{"formula": "Sr₂P₄O₁₂·6H₂O", "sg": "P1̄", "xc": "r2SCAN shifted to the HSE06 gap", "refractive index at long wavelengths": 1.54, "electronic permittivity": 2.36, "refractive index at 589 nm": 1.55, "birefringence at long wavelengths": 0.027, "birefringence at 589 nm": 0.027, "Abbe number": 85}
{"formula": "NH₄MoO₃(IO₃)", "sg": "Pna2₁", "experiment": "volume = 11.24 Å³/atom (296 K, diffraction)", "xc": "r2SCAN+U", "volume [Å³ per atom]": 11.3}
{"formula": "KGaW2O8", "sg": "P-3m1", "xc": "r2SCAN", "energy above hull [meV/atom]": 34, "cohesive energy [eV/atom]": 5.81, "density [g/cm³]": 5.15, "formation energy with spin-orbit coupling [eV/atom]": -2.267}
{"formula": "Bi₄GeTe₆S", "sg": "P3̄m1", "xc": "r2SCAN", "r2SCAN gap without the coupling [eV]": 0.62}
{"formula": "TiMnFe₂", "sg": "P4/mmm", "xc": "r2SCAN", "volume [Å³ per atom]": 13.2}
{"formula": "SrCa2", "sg": "P-3m1", "xc": "r2SCAN", "resistivity times mean free path along worst axis [×10⁻¹⁶ Ω m²]": 24.4, "spin polarisation of current [%]": -7}
{"formula": "Ba2Pd4PtSn3", "sg": "P-4m2", "xc": "r2SCAN", "resistivity times mean free path along worst axis [×10⁻¹⁶ Ω m²]": 33.0}
{"formula": "SrBi₄Fe₄TiO₁₅", "sg": "Cm", "xc": "r2SCAN+U", "energy above hull [meV/atom]": 23, "density [g/cm³]": 7.04, "formation energy with spin-orbit coupling [eV/atom]": -1.826}
{"formula": "Ni₆Ge₂As", "sg": "P6̄2m", "xc": "r2SCAN", "mean Bader basin volume (Ni) [Å³]": 11.2, "mean Bader basin volume (Ge) [Å³]": 13.5, "mean Bader basin volume (As) [Å³]": 13.7}
{"formula": "AgInGaSn", "sg": "Pmm2", "xc": "r2SCAN", "width of hyperbolic range [eV]": 0.00, "mean interband ε2 from 800 to 2500 nm": 64}
{"formula": "Ba₂Ag₈S₇", "sg": "Pmn2₁", "xc": "r2SCAN", "electron mass (along a) [m_e]": 0.43, "electron mass (along c) [m_e]": 0.53, "electron mass (along b) [m_e]": 0.53}
{"formula": "RbGdCuS₃", "sg": "Cmcm", "xc": "r2SCAN+rVV10", "net magnetic moment [μB per atom]": 0.00}